Computed values

Within HSE06+D3(BJ), HfZrTi2S8 (P3m1, no. 156) (uniaxial [11-20] strain of -1%) is found to have a calculated E_gap of 1.0 eV.

Cd4HgS3Se2 (Imm2, no. 44) was studied in HSE06 hybrid DFT, where its calculated E_gap equals 1.4 eV.

Within r2SCAN meta-GGA, Rb2TlInO4 (P2/m, no. 10) (+2% biaxial strain parallel to (010)) is found to have a calculated E_gap of 1.6 eV.

ScIrCoAl (F-43m, no. 216) was studied in MN12-SX (remark: doubtful), where its calculated E_gap equals 0.3 eV.

Within GGA-PBEsol, Ge3Si (P-4m2) is found to have a calculated E_gap of 0.2 eV.

In the lab, unstrained Hf2Ge (I4/mcm) shows a band gap of 0 eV (metallic, no gap). Within DFT-LDA, Hf2Ge (I4/mcm, no. 140) (uniaxial [110] strain of +1%) is found to have a calculated E_gap of 0.0 eV.

Within HISS, Mn4Pt3Ni (P4/mmm, no. 123) is found to have a calculated E_gap of 0.0 eV.

BaSi4O9 (C2, no. 5) (lattice parameters set to PbSi4O9 values) was studied in evGW@r2SCAN, where its calculated E_gap equals 8.1 eV.

ScGaSb2Te6 (R3m, no. 160) was studied in rSCAN, where its calculated E_gap equals 0.0 eV.

PbGe4C (I-4m2) (at 3 GPa) was studied in HISS, where its calculated E_gap equals 0.0 eV.

LaYMo2N6 (Amm2, no. 38) (-2.25% biaxial strain parallel to (010)) was studied in r2SCAN meta-GGA, where its calculated E_gap equals 0.9 eV.

La2RhNi2 (Immm) was studied in HSE06 hybrid DFT, where its calculated E_gap equals 0.0 eV.

Mg2Cd2Te3S (Pm, no. 6) was studied in RS-DDH, where its calculated E_gap equals 2.6 eV.

When As2SSe2 (amorphous) is measured, the optical gap is 1.94 eV. As2SSe2 (C2/m, no. 12) was studied in SCAN0, where its calculated E_gap equals 1.5 eV.

Within GGA-PBEsol, CaSnS2 (P4/mmm, no. 123) (-3% biaxial strain parallel to (001)) is found to have a calculated E_gap of 0.0 eV.

As measured, unstrained BaAg2SiSe4 (tetragonal, I-42m) has a band gap of 1.83 eV. BaAg2SiSe4 (I-42m, no. 121) ((001) in-plane biaxial strain of +1.5%, no out-of-plane cell relaxation) was studied in r2SCAN meta-GGA, where its calculated E_gap equals 0.6 eV.

Zn4SSe2Te (I-42m, no. 121) (uniaxial strain ∥ [001]: -3%, transverse dimensions constant) was studied in r2SCAN0+SOC, where its calculated E_gap equals 3.3 eV.

Mg3Zn3S2Se4 (Cm, no. 8) was studied in HSE06 hybrid DFT, where its calculated E_gap equals 3.1 eV.

Within HSE06 hybrid DFT, BaSnF6 (Fm-3m, no. 225) (+1.6% biaxial strain parallel to (001)) is found to have a calculated E_gap of 8.0 eV.

Mg2Rh4ZnSi (P4/mmm, no. 123) was studied in HSE06 hybrid DFT, where its calculated E_gap equals 0.0 eV.

Within HSE06 hybrid DFT, ZrCo2In (Immm, no. 71) is found to have a calculated E_gap of 0.0 eV.

Within GGA-PBEsol, GePb2Si2C4Sn (P1) is found to have a calculated E_gap of 0.5 eV.

Within HISS, HfNb2WP4 (Pmm2) is found to have a calculated E_gap of 0.0 eV.

AuPdSn (P4/nmm, no. 129) was studied in HSE06 hybrid DFT, where its calculated E_gap equals 0.0 eV.

Measurements on unstrained ZnS (zincblende, F-43m) find a band gap of 3.54 eV (300 K, direct). Within AM05, sphalerite (ZnS) (-1% biaxial strain parallel to (110)) is found to have a calculated E_gap of 2.1 eV.

Within HSE06 hybrid DFT, HfGeO4 (P21212) is found to have a calculated E_gap of 5.0 eV.

Within GGA-PBEsol, Zn3PdAg (C2/c, no. 15) is found to have a calculated E_gap of 0.0 eV.

Within HSE06 hybrid DFT, Ti2Ni (I4/mmm, no. 139) (+2.4% biaxial strain parallel to (001)) is found to have a calculated E_gap of 0.0 eV.

SnB (R3m) was studied in HISS, where its calculated E_gap equals 0.0 eV.

Experimentally, unstrained W2B (I4/mcm) has a band gap of 0 eV (a metal, no gap). Within r2SCAN+SOC, W2B (I4/mcm, no. 140) (uniaxial [100] strain of +4.5%) is found to have a calculated E_gap of 0.0 eV.

Within MS-PBEl, PtRhAl2 (I-4m2) is found to have a calculated E_gap of 0.0 eV.

Cd2Sn2P3Sb (C2) was studied in HSE06 hybrid DFT, where its calculated E_gap equals 0.8 eV.